Relaxed structures from a DFT study of Gd on Mo's site in MoSe2 (P63/mmc)

They can include metastable forms and reference structures, such as a clean host or a free molecule. Learned potentials proposed many of the starting structures, and made any amorphous part.

A periodic cell (GdMo17Se36, net moment 1 μB), relaxed in DD-RSH-CAM:
54
Lattice="9.916 0 0 4.958 8.5875 0 0 0 13.0926" pbc="T T T"
Se 1.842 0.838 1.541
Se 8.084 0.851 1.539
Se 9.913 4.053 1.544
Se 4.96 0.932 1.59
Se 8.291 6.701 1.58
Se 11.549 6.699 1.589
Se 3.282 3.806 1.659
Se 6.634 3.81 1.659
Se 4.961 6.698 1.657
Mo 3.388 1.846 3.27
Mo 6.525 1.855 3.27
Gd 9.915 1.913 3.27
Mo 4.957 4.766 3.27
Mo 8.257 4.895 3.271
Mo 11.56 4.877 3.271
Mo 6.703 7.57 3.269
Mo 9.913 7.631 3.27
Mo 13.136 7.581 3.27
Se 4.961 0.93 4.949
Se 3.283 3.805 4.881
Se 6.633 3.809 4.881
Se 4.962 6.698 4.883
Se 1.844 0.837 4.997
Se 8.085 0.85 5
Se 9.913 4.05 4.998
Se 8.291 6.7 4.96
Se 11.55 6.698 4.951
Se 3.306 1.909 8.18
Se 6.611 1.909 8.18
Se 9.917 1.908 8.178
Se 4.958 4.77 8.177
Se 8.262 4.77 8.18
Se 11.57 4.771 8.179
Se 6.61 7.633 8.182
Se 9.917 7.635 8.181
Se 13.223 7.633 8.18
Mo 1.657 0.958 9.817
Mo 4.962 0.96 9.816
Mo 8.268 0.959 9.816
Mo 3.311 3.821 9.816
Mo 6.612 3.821 9.816
Mo 9.921 3.821 9.815
Mo 4.962 6.681 9.816
Mo 8.267 6.683 9.816
Mo 11.574 6.683 9.816
Se 8.262 4.771 11.45
Se 3.306 1.91 11.452
Se 6.611 1.909 11.452
Se 9.916 1.909 11.454
Se 4.957 4.771 11.455
Se 11.57 4.771 11.451
Se 6.609 7.632 11.451
Se 9.917 7.634 11.45
Se 13.222 7.633 11.451

A periodic cell (GdMo17Se36, charge +1), relaxed in HSE06:
54
Lattice="9.916 0 0 4.958 8.5875 0 0 0 13.0926" pbc="T T T"
Se 1.846 0.832 1.55
Se 4.973 0.915 1.542
Se 8.288 6.708 1.532
Se 11.55 6.717 1.543
Se 8.097 0.855 1.551
Se 6.638 3.803 1.644
Se 9.907 4.056 1.555
Se 4.957 6.683 1.637
Se 3.247 3.784 1.653
Mo 3.435 1.797 3.244
Mo 6.507 1.84 3.246
Mo 4.946 4.75 3.247
Mo 11.55 4.943 3.243
Mo 9.912 7.632 3.247
Gd 9.922 1.911 3.264
Mo 8.232 4.939 3.25
Mo 6.705 7.526 3.25
Mo 13.134 7.565 3.251
Se 3.244 3.783 4.837
Se 6.635 3.802 4.853
Se 4.956 6.68 4.861
Se 1.855 0.827 4.957
Se 8.086 0.849 4.957
Se 4.971 0.915 4.951
Se 9.907 4.069 4.951
Se 8.291 6.708 4.964
Se 11.547 6.712 4.95
Se 3.307 1.907 8.18
Se 6.611 1.908 8.181
Se 9.918 1.907 8.177
Se 4.957 4.768 8.178
Se 8.261 4.769 8.181
Se 11.572 4.769 8.179
Se 6.61 7.632 8.184
Se 9.918 7.635 8.182
Se 13.223 7.632 8.18
Mo 1.657 0.959 9.816
Mo 4.963 0.959 9.815
Mo 8.269 0.959 9.814
Mo 3.31 3.819 9.815
Mo 6.613 3.82 9.816
Mo 9.921 3.82 9.812
Mo 4.961 6.679 9.814
Mo 8.267 6.683 9.815
Mo 11.575 6.682 9.813
Se 3.306 1.909 11.449
Se 6.611 1.908 11.448
Se 8.264 4.771 11.445
Se 11.568 4.772 11.448
Se 6.608 7.632 11.447
Se 9.919 7.634 11.445
Se 13.222 7.633 11.447
Se 9.916 1.911 11.451
Se 4.956 4.768 11.451

A periodic cell (GdMo17Se36, charge +1), relaxed in DD-RSH-CAM with forces of up to 0.15 eV/Å left:
54
Lattice="9.916 0 0 4.958 8.5875 0 0 0 13.0926" pbc="T T T"
Se 1.841 0.839 1.536
Se 8.091 0.852 1.531
Se 9.908 4.049 1.531
Se 4.971 0.922 1.556
Se 3.268 3.792 1.644
Se 6.633 3.806 1.638
Se 4.96 6.685 1.644
Se 8.289 6.699 1.555
Se 11.552 6.703 1.568
Mo 3.405 1.819 3.247
Mo 4.948 4.75 3.249
Mo 11.55 4.892 3.245
Mo 6.51 1.849 3.251
Gd 9.919 1.917 3.263
Mo 8.244 4.897 3.254
Mo 6.71 7.56 3.254
Mo 9.914 7.635 3.25
Mo 13.136 7.579 3.254
Se 4.965 0.925 4.946
Se 3.263 3.797 4.854
Se 6.629 3.807 4.865
Se 4.956 6.685 4.861
Se 8.291 6.699 4.946
Se 11.55 6.703 4.934
Se 1.849 0.835 4.976
Se 8.084 0.85 4.981
Se 9.908 4.061 4.979
Se 3.307 1.907 8.178
Se 6.611 1.907 8.179
Se 9.918 1.907 8.175
Se 4.957 4.768 8.176
Se 8.262 4.768 8.18
Se 11.57 4.768 8.176
Se 6.61 7.631 8.181
Se 9.917 7.634 8.181
Se 13.223 7.633 8.178
Mo 1.659 0.958 9.812
Mo 4.962 0.96 9.813
Mo 8.27 0.96 9.812
Mo 3.311 3.82 9.812
Mo 6.614 3.82 9.813
Mo 9.922 3.821 9.81
Mo 4.962 6.681 9.812
Mo 8.268 6.683 9.812
Mo 11.576 6.682 9.81
Se 3.305 1.908 11.446
Se 6.612 1.908 11.444
Se 9.916 1.909 11.446
Se 4.954 4.768 11.447
Se 8.263 4.769 11.442
Se 11.569 4.772 11.443
Se 6.609 7.633 11.443
Se 9.918 7.632 11.44
Se 13.221 7.632 11.442
